Simulation summary

## Sn2Si3C4Ge (P3m1), uniaxially strained by +1% along [11-20]
GGA-PBEsol results
remark: without LO-TO splitting
highest phonon wavenumber at q = 0 (without LO–TO splitting): 799 cm-1

## MgTiSe3 (R-3)
PET-OMat-S (machine-learned potential) results
remark: without LO-TO splitting
highest phonon wavenumber at q = 0 (without LO–TO splitting): 283 cm-1

## SrYGa4 (I-4m2)
HSE results
remark: without LO-TO splitting
highest phonon wavenumber at q = 0 (without LO–TO splitting): 251 cm-1

## TiVMo2O6 (R3), (0001)-plane biaxial strain: +2.4%
r²SCAN results
remark: doubtful: the cells may be in different spin or electronic states, so their differences needn't come from the stated change; without LO-TO splitting
highest phonon wavenumber at q = 0 (without LO–TO splitting): 584 cm-1

## Cu3Au-type Pt3Sn, (111)-plane biaxial strain: +0.5%
HSE results
remark: without LO-TO splitting
highest phonon wavenumber at q = 0 (without LO–TO splitting): 173 cm-1

## Cd2HgS2Te (Imm2), +1.5% biaxial strain in the (010) plane
GGA-PBEsol results
remark: without LO-TO splitting
highest phonon wavenumber at q = 0 (without LO–TO splitting): 267 cm-1

## Cu2SiSe2Te (Imm2)
GGA-PBEsol results
remark: without LO-TO splitting
highest phonon wavenumber at q = 0 (without LO–TO splitting): 404 cm-1

## LaHCl2 (P63/mmc)
rVV10 results
remark: without LO-TO splitting
highest phonon wavenumber at q = 0 (without LO–TO splitting): 1076 cm-1

## TiHfGaAl (Pmmm)
GGA-PBEsol results
remark: without LO-TO splitting
highest phonon wavenumber at q = 0 (without LO–TO splitting): 312 cm-1

## Sn3S5Se (P31m), (0001)-plane biaxial strain: -1.5%
r2SCAN+D3(BJ) results
remark: without LO-TO splitting
highest phonon wavenumber at q = 0 (without LO–TO splitting): 347 cm-1

## Sc2InAlN4 (R-3m), (0001)-plane biaxial strain: +1.5%
GGA-PBEsol results
remark: without LO-TO splitting
highest phonon wavenumber at q = 0 (without LO–TO splitting): 653 cm-1

## Mg2PbSiSb4 (I-4)
PET-MAD-S 1.6+D3(BJ) (machine-learned potential) results
remark: without LO-TO splitting
highest phonon wavenumber at q = 0 (without LO–TO splitting): 330 cm-1

## HfZr3V4N4 (I4mm)
r²SCAN results
remark: without LO-TO splitting
highest phonon wavenumber at q = 0 (without LO–TO splitting): 543 cm-1

## Cd2LaS3 (P-3m1)
r²SCAN results
remark: without LO-TO splitting
highest phonon wavenumber at q = 0 (without LO–TO splitting): 261 cm-1

## LaLiSTe (R-3m)
PET-OMat-S (machine-learned potential) results
remark: without LO-TO splitting
highest phonon wavenumber at q = 0 (without LO–TO splitting): 301 cm-1

## Ge3Ga3Sb3SeS2 (P31m)
r2SCAN+D3(BJ) results
remark: without LO-TO splitting
highest phonon wavenumber at q = 0 (without LO–TO splitting): 302 cm-1

## NaGeCl3 (R3c), +0.75% biaxial strain in the (0001) plane
r2SCAN+D3(BJ)-ATM results
remark: without LO-TO splitting
highest phonon wavenumber at q = 0 (without LO–TO splitting): 301 cm-1

## Ag2HgGeSSe3 (Cm)
DFT-LDA results
remark: without LO-TO splitting
highest phonon wavenumber at q = 0 (without LO–TO splitting): 343 cm-1

## Sc2NS (R3m)
PET-OMat-S (machine-learned potential) results
remark: without LO-TO splitting
highest phonon wavenumber at q = 0 (without LO–TO splitting): 438 cm-1

## WSeTe (P-3m1)
rVV10 results
remark: without LO-TO splitting
highest phonon wavenumber at q = 0 (without LO–TO splitting): 242 cm-1

## TiTaC (R3m)
GGA-PBEsol results
remark: without LO-TO splitting
highest phonon wavenumber at q = 0 (without LO–TO splitting): 691 cm-1

## ordered Sn0.25Ge0.75S (Pm)
r2SCAN+rVV10 results
remark: without LO-TO splitting
highest phonon wavenumber at q = 0 (without LO–TO splitting): 328 cm-1

## MoPt2Ni2 (C2/m)
GGA-PBEsol results
remark: without LO-TO splitting
highest phonon wavenumber at q = 0 (without LO–TO splitting): 224 cm-1

## MgCdTe2 (R3m)
MACE-MPA-0 (machine-learned potential) results
remark: without LO-TO splitting
highest phonon wavenumber at q = 0 (without LO–TO splitting): 230 cm-1

## BeZn4SeTe4 (Imm2)
r²SCAN results
remark: without LO-TO splitting
highest phonon wavenumber at q = 0 (without LO–TO splitting): 464 cm-1

## thorianite (ThO2)
GGA-PBEsol results
remark: without LO-TO splitting
highest phonon wavenumber at q = 0 (without LO–TO splitting): 451 cm-1
observed: highest zone-centre phonon 465.7 cm⁻¹ (Raman)

## CaAuNiGe2 (I-4m2)
PET-OMat-S (machine-learned potential) results
remark: without LO-TO splitting
highest phonon wavenumber at q = 0 (without LO–TO splitting): 226 cm-1

## ZnN6 (C2)
HSE results
remark: without LO-TO splitting
highest phonon wavenumber at q = 0 (without LO–TO splitting): 2296 cm-1

## LaSbO4 (I41/a)
SevenNet-l3i5 (machine-learned potential) results
remark: without LO-TO splitting
highest phonon wavenumber at q = 0 (without LO–TO splitting): 690 cm-1

## CsMgN3O6 (R3)
HSE results
remark: without LO-TO splitting
highest phonon wavenumber at q = 0 (without LO–TO splitting): 1504 cm-1

## W3Hg (Pm-3n)
HISS results
remark: without LO-TO splitting
highest phonon wavenumber at q = 0 (without LO–TO splitting): 194 cm-1

## CsYCdBr6 (P312)
GGA-PBEsol results
remark: without LO-TO splitting
highest phonon wavenumber at q = 0 (without LO–TO splitting): 203 cm-1